{"formula": "TiPtSi2", "sg": "Pmc21", "xc": "r²SCAN", "density of states N(E) averaged over approximately E_F ± 0.2 eV [states/eV per atom]": 0.367}
{"formula": "In3AsSb2", "sg": "Imm2", "case": "(010) surface, 13.8 Å film", "xc": "PBE+D3", "electron affinity χ [eV]": 4.3}
{"formula": "IrPd", "sg": "R-3m", "case": "(11-20) surface, 9.5 Å film", "xc": "LDA", "density of states N(E) averaged over approximately E_F ± 0.2 eV [states/eV per atom]": 1.621}
{"formula": "trigonal ordered CdTe0.125Se0.875", "sg": "P3m1", "xc": "PET-MAD-S 1.6+D3(BJ) (machine-learned potential)", "B_0 [GPa]": 48}
{"formula": "orthorhombic Rb2MnS2", "sg": "Ibam", "case": "barium atom occupying a rubidium lattice site (Ba_Rb), 25% Ba doping", "xc": "GGA-PBE", "lattice parameter along the a axis [Å]": 6.928, "lattice parameter b [Å]": 13.44, "cell parameter along the c axis [Å]": 6.219, "average distance from the dopant site to its 10 nearest neighbors [Å]": 3.469, "ΔV_atom/V_atom [%]": -4.922}
{"formula": "trigonal HfSSe", "sg": "P3m1", "case": "freestanding sheet, thickness of 2 layers", "xc": "HSE06@PBE", "remark": "doubtful", "electron affinity χ [eV]": 4.7}
{"formula": "monoclinic Sc2Nb2AuAg", "sg": "Cm", "case": "(010) surface, 7.6 Å thick film", "xc": "GGA-PBE", "density of states N(E) averaged over approximately E_F ± 0.2 eV [states/eV per atom]": 0.944}
{"formula": "PdAuSn2", "sg": "P-3m1", "case": "(10-10) surface, 3.7 Å film", "xc": "GGA-PBE", "average nearest-neighbor distance ⟨d_NN⟩ [Å]": 2.710, "height difference between the highest and lowest nuclei in the film [Å]": 1.948, "min. internuclear distance [Å]": 2.689}
{"formula": "orthorhombic In2AlPAs2", "sg": "Imm2", "case": "(010) surface, 6.2 Å thick film", "xc": "HSE06@PBE", "calculated direct band gap [eV]": 1.598}
{"formula": "monoclinic Co2Ag2Al3", "sg": "Cm", "case": "(010) surface, 7.1 Å thick film", "xc": "SCAN", "work function Φ [eV]": 4.3}
{"formula": "tetragonal HfSn3O8", "sg": "P-42m", "xc": "GGA-PBE", "formation energy [eV per atom]": -2.0}
{"formula": "rhombohedral Ru4Co3", "sg": "R-3m", "case": "(11-20) surface, 5.2 Å thick film", "xc": "r²SCAN", "density of states N(E) averaged over approximately E_F ± 0.2 eV [states/eV per atom]": 1.128, "spin polarisation in the vicinity of the Fermi level [%]": -5.42, "largest on-site spin moment [μB]": 1.950}
{"formula": "AgGaO2", "sg": "P3m1", "case": "(11-20) surface, 6.4 Å film", "xc": "GGA-PBE", "remark": "doubtful: the cells may differ in a second way, such as a distortion that only some of them made, so their differences needn't come from the stated change", "electron affinity χ [eV]": 5.4}
{"formula": "GaAl2N3", "sg": "P-3m1", "case": "(11-20) surface, 5.8 Å film", "xc": "GGA-PBEsol", "electron affinity χ [eV]": 4.4}
{"formula": "rhombohedral ordered Ge0.1Si0.9", "sg": "R3m", "case": "neutral silicon-on-germanium antisite (Si_Ge), in the germanium-rich limit, using a cell of 40 atoms", "xc": "GGA-PBEsol", "defect formation enthalpy ΔH_f [eV]": -0.1}
{"formula": "beta-Sn-type InSb", "case": "(100) surface, 14.5 Å thick film", "xc": "LDA", "work function Φ [eV]": 4.5, "experiment": "InSb (F-43m): work function 4.62 eV"}
{"formula": "tetragonal Fe3Co2Ni", "sg": "P4/mmm", "xc": "PET-OMat-S (machine-learned potential)", "atomic volume [Å³ per atom]": 11}
{"formula": "orthorhombic Al2CO", "sg": "Ima2", "case": "arsenic atom occupying an oxygen lattice site (As_O) (site 2 of 2), site fraction 1/8", "xc": "RPBE", "remark": "doubtful", "total magnetization of the cell [μB]": 0.318, "largest on-site spin moment [μB]": 0.054}
{"formula": "tetragonal NiCuAl", "sg": "I4mm", "xc": "GGA-PBEsol", "wavenumber of the lowest-lying optical phonon at the Brillouin zone centre (negative if imaginary) [1/cm]": 205.8}
{"formula": "rhombohedral Bi2SSeTe", "sg": "R3m", "xc": "LDA", "calculated direct band gap [eV]": 0.185}
{"formula": "monoclinic PtPdSe2S2", "sg": "P2_1/c", "xc": "PET-MAD-S 1.6 (machine-learned potential)", "remark": "doubtful: it relaxed to a cell whose proportions differ from the given one's by over 8%", "formation energy [eV per atom]": -0.4}
{"formula": "Pt4SSe7", "sg": "Pm", "case": "sheet, 2 layers", "xc": "r²SCAN", "calculated VBM–CBM gap [eV]": 0.4}
{"formula": "orthorhombic TaNbAsP", "sg": "Imm2", "xc": "GGA-PBEsol", "density of states N(E) averaged over approximately E_F ± 0.2 eV [states/eV per atom]": 0.165, "mean magnitude of the group velocity on the Fermi surface [10⁵ m/s]": 3.242}
{"formula": "orthorhombic HfVSi4", "sg": "Amm2", "xc": "vdW-DF-C09", "remark": "doubtful: it includes the strain energy of another functional's geometry", "formation energy [eV per atom]": -0.5}
{"formula": "Na2FBr", "sg": "R-3m", "case": "neutral Na vacancy, 52-atom cell", "xc": "GGA-PBEsol", "avg. 1NN radial relaxation around the defect (+ outward, − inward) [Å]": 0.314, "maximum host-atom displacement [Å]": 0.328}
{"formula": "rhombohedral ordered Hf0.5Zr0.5C", "sg": "R-3m", "case": "neutral vacancy on the zirconium sublattice (V_Zr), cell size N_atoms = 28", "xc": "GGA-PBE", "density of states N(E) averaged over approximately E_F ± 0.4 eV [states/eV per atom]": 0.291}
{"formula": "monoclinic GeSi4C", "sg": "Cm", "case": "(010) surface, 5.4 Å thick film", "xc": "LDA", "remark": "doubtful: it includes the strain energy of another functional's geometry", "γ_surf [J/m^2]": 1.6}
{"formula": "monoclinic Bi3SbSeTe5", "sg": "Cm", "case": "freestanding sheet, number of layers: 1", "xc": "PBE+D3(BJ)", "average electron effective mass [m₀]": 0.10}
{"formula": "tetragonal ZnGa2O4", "sg": "I4_1/amd", "case": "fluorine atom occupying an oxygen lattice site (F_O), site fraction 1/16", "xc": "GGA-PBE", "lattice parameter along the a axis [Å]": 6.042, "cell parameter along the c axis [Å]": 8.540, "average distance from the dopant site to its 4 nearest neighbors [Å]": 2.219, "ΔV_atom/V_atom [%]": 2.840}
{"formula": "TiO2-II", "sg": "Pbcn", "case": "(001) surface, 7.3 Å film", "xc": "GGA-PBEsol", "IP [eV]": 6.7, "experiment": "TiO2 (P42/mnm): ionisation energy 7.36 eV (single crystal, (001) face, photoelectron spectroscopy)"}
{"formula": "ordered Cd0.5Zn0.5S", "case": "film with its surfaces parallel to the (11-20) planes, ca. 8 Å thick, in the ordered crystal's own setting, outermost S sites occupied by Te", "xc": "GGA-PBEsol", "IP [eV]": 5.8}
{"formula": "rhombohedral GeSb2S4", "sg": "R3m", "case": "neutral interstitial antimony (Sb_i), 28 atoms per supercell, pure elements as reference", "xc": "PET-OMAD-S (machine-learned potential)", "remark": "doubtful: it includes the strain energy of another functional's geometry", "defect formation enthalpy ΔH_f [eV]": 1.4}